Computed values

We ran r²SCAN+rVV10 on SrPrTeBr3 (space group P4mm) and found that its formation energy is -2.10 eV/atom.
When Hf3Pd4Bi4 (space group Amm2) is calculated with r2SCAN meta-GGA, the volume is 24.1 Å3/atom.
When Pb$_{2}$WO$_{5}$ (space group C2/m) (temperature: 300) is calculated with Boltzmann equation in r²SCAN, the r2SCAN BTE mode-averaged phonon linewidth normalized by frequency at room temperature is 23.4 %.
We ran r2SCAN meta-GGA on ThBiSb (space group P4/nmm) and found that its net spin moment is 0.00 Bohr magnetons per atom.
We ran r²SCAN+rVV10 on CuNb$_{3}$O$_{8}$ (space group P2$_{1}$/c) and found that its formation energy is -2.62 eV/atom.
As measured, Cd2P3Cl (C2/c) has a band gap of 1.87 eV (powder). When Cd$_{2}$P$_{3}$Cl (space group C2/c) is calculated with G0W0 with spin-orbit coupling, the computed E$_{g}$ is 2.09 eV.
When RbLaS2 (space group R-3m) is calculated with r2SCAN meta-GGA, the mass density is 3.88 g/cm3, the energy above the lowest-energy combination of other phases is -156 meV/atom and the cohesive energy is 4.83 eV/atom.
We ran r2SCAN meta-GGA on Ca$_{2}$Ag$_{2}$Sn$_{2}$Te$_{5}$ (space group P3m1) and found that its volume is 30.4 Å3/atom.
When Y$_{2}$AsI$_{2}$ (space group P$\bar{3}$m1) is calculated with isotropic Eliashberg theory in PBEsol, the isotropic Migdal–Eliashberg critical temperature is 0.0 K.
We ran r²SCAN+rVV10 on chalcostibite CuSbS2 (space group Pnma) and found that its effective hole mass m$_{h}$* along the direction of largest mass is 3.35 mₑ, its splitting between the top two valence bands at the VBM is 0.13 eV, its minimum CB to CB+1 separation ΔE$_{min}$ around the CBM is 0.00 eV, its minimum VB1–VB2 splitting over states near the VBM is 0.00 eV and its average in-plane hole effective mass is 2.02 mₑ.
When Pb2SiO4 (C2) is measured, the volume is 16.01 Å³/atom (diffraction). We ran r2SCAN meta-GGA on lead orthosilicate (space group R3) and found that its volume is 18.8 Å3/atom.
We ran r²SCAN, of the electrons alone, at long wavelengths on CsVO$_{2}$(SeO$_{3}$) (space group P2$_{1}$) and found that its refraction index is 1.765 and its double refraction is 0.061.
We ran r²SCAN+rVV10 on zirconium tin carbide MAX phase and found that its volume is 17.9 Å3/atom.
When FeGa$_{3}$As$_{4}$ (space group P$\bar{4}$m2) is calculated with r²SCAN+rVV10, the effective hole mass m$_{h}$* along the direction of largest mass is 1.17 mₑ, the splitting between the top two valence bands at the VBM is 0.48 eV, the minimum CB to CB+1 separation ΔE$_{min}$ around the CBM is 0.00 eV and the minimum VB1–VB2 splitting over states near the VBM is 0.29 eV.
As measured, WO3 (phase not stated) has a band gap of 2.7 eV (indirect, approximate). When WO3 (space group R3) is calculated with HSE06 hybrid DFT, the computed E$_{g}$ is 3.47 eV.
When lithium calcium borate (space group P6$_{3}$/m) is calculated with r2SCAN meta-GGA, the net spin moment is 0.00 Bohr magnetons per atom.